DFT results

Task: estimate the LAK result for rhombohedral GaGeSb₂ (space group R3̄m).
Answer: volume per atom 25.6 Å3/atom

Q: What does HSE06 give for trigonal titanium arsenide Ti₆As (space group P3̄1m)?
A: The volume per atom is 18.3 Å3/atom.

Task: estimate the MACE-MPA-0 (machine-learned potential) result for monoclinic calcium aluminum carbide Ca₆Al₂C (space group C2/m).
Answer: volume per atom 29.1 Å3/atom

Q: What does r2SCAN+SOC give for Mo2SnP (space group Pmn21)?
A: The volume per atom is 16.9 Å3/atom.

Task: estimate the MACE-MPA-0 (machine-learned potential) result for monoclinic ordered In₀.₅Ga₀.₅S (space group P2₁/m) (biaxially strained by +1.6% in the (010) plane).
Answer: volume per atom 31.7 Å3/atom

Q: What does PBEsol give for NiAs-type NbS (space group P6₃/mmc)?
A: The volume per atom is 15.1 Å3/atom.
Measurements on NbS (P63/mmc) find a volume of 15.42 Å³/atom (diffraction).

Q: What does PET-OMat-S (machine-learned potential) give for hexagonal titanium cobalt germanide TiCoGe (space group P6̄2m) (-1.2% strain applied along the [112̄0] axis)?
A: The volume per atom is 13.7 Å3/atom.

Q: What does HISS give for CuAu-type CuInS₂ (biaxially strained by -1% in the (001) plane)?
A: The volume per atom is 21.1 Å3/atom.
Experiment gives unstrained CuInS2 (I-42d) a volume of 21.22 Å³/atom (diffraction).

Q: What does r2SCAN give for cubic zirconium rhodium boride Zr₂Rh₆B (space group Fm3̄m)?
A: The volume per atom is 14.3 Å3/atom.

Q: What does HSE06+D3(BJ) give for orthorhombic AgHSe (space group Aem2) (biaxially strained by +2% in the (100) plane) (remark: doubtful: it relaxed to a cell whose proportions differ from the given one's by over 8%)?
A: The volume per atom is 19.9 Å3/atom.

Q: What does PBEsol give for HfTiSe4 (space group P21)?
A: The volume per atom is 21.2 Å3/atom.

Task: estimate the OFR2 result for Al3B2P3As2 (space group R3m) (-1.5% biaxial strain in the (0001) plane).
Answer: volume per atom 17.3 Å3/atom

Task: estimate the r2SCAN+D3(BJ) result for orthorhombic Nb-In compound Nb₈In (space group Fmmm).
Answer: volume per atom 18.1 Å3/atom

Task: estimate the HSE06 result for Cu2Ag2SnSb (space group P4mm).
Answer: volume per atom 18.5 Å3/atom

Task: estimate the vdW-DF-cx result for tetragonal HfSiO₄ (space group I4₁/amd) (biaxially strained by +2% in the (110) plane).
Answer: volume per atom 11.0 Å3/atom
As measured, unstrained HfSiO4 (I41/amd) has a volume of 10.73 Å³/atom (diffraction).

Q: What does LDA give for triclinic ordered ZnGePSb₀.₅As₀.₅ (space group P1) (biaxially strained by +0.8% in the (001) plane)?
A: The volume per atom is 22.1 Å3/atom.

Task: estimate the optB88-vdW result for tetragonal Ba-Ag-In compound BaAgIn₆ (space group P4/mmm).
Answer: volume per atom 28.5 Å3/atom

Task: estimate the r2SCAN result for monoclinic Cs₂AcLaS₃O (space group Pm).
Answer: volume per atom 31.9 Å3/atom

Q: What does r2SCAN give for rhombohedral Pb₄GeSe₂Te₃ (space group R3m)?
A: The volume per atom is 31.0 Å3/atom.

Task: estimate the PBEsol result for tetragonal hafnium titanium phosphide HfTiP (space group P4/nmm).
Answer: volume per atom 15.6 Å3/atom

Task: estimate the HSE06 result for Pd2PtAu (space group P4/mmm).
Answer: volume per atom 15.6 Å3/atom

Q: What does PBEsol give for trigonal InAl₂NAs₂ (space group P3m1)?
A: The volume per atom is 20.1 Å3/atom.

Task: estimate the PET-MAD-S 1.6 (machine-learned potential) result for orthorhombic ordered Mg₀.₈Zn₀.₂S₀.₄Se₀.₆ (space group Imm2) (biaxially strained by +1.5% in the (001) plane).
Answer: volume per atom 24.3 Å3/atom

Task: estimate the PBEsol result for orthorhombic cadmium copper oxide CdCu₂O₃ (space group Pmmn).
Answer: volume per atom 11.8 Å3/atom

Q: What does PBEsol give for orthorhombic Zr-V-W compound ZrVW (space group Imma)?
A: The volume per atom is 17.0 Å3/atom.

Task: estimate the rVV10 result for trigonal ordered Al₀.₂₅Ga₀.₇₅SF (space group P3m1).
Answer: volume per atom 19.6 Å3/atom

Task: estimate the PET-OMAD-S (machine-learned potential) result for tetragonal K₂CdSiSe₄ (space group I4̄2m).
Answer: volume per atom 31.4 Å3/atom

Task: estimate the rVV10 result for NbV2Pd3 (space group P4/mmm).
Answer: volume per atom 15.2 Å3/atom

Q: What does MACE-MPA-0 (machine-learned potential) give for HfAgSn (space group P63mc)?
A: The volume per atom is 20.8 Å3/atom.

Task: estimate the r2SCAN result for monoclinic strontium aluminum oxide SrAl₄O₇ (space group C2/c) (biaxially strained by +2% in the (001) plane).
Answer: volume per atom 13.4 Å3/atom
Experiment gives unstrained SrAl4O7 (C2/c) a volume of 13.03 Å³/atom (diffraction).

Q: What does r2SCAN give for ferroelectric LiNbO₃ (biaxially strained by +1% in the (0001) plane)?
A: The volume per atom is 10.7 Å3/atom.
Experiment gives unstrained LiNbO3 (R3c) a volume of 10.61 Å³/atom (293 K, diffraction).

Task: estimate the r2SCAN result for zinc-blende InSb (space group F-43m) (-2% uniaxial strain along [110]).
Answer: volume per atom 34.9 Å3/atom
Measurements on unstrained InSb (F-43m) find a volume of 33.98 Å³/atom (diffraction).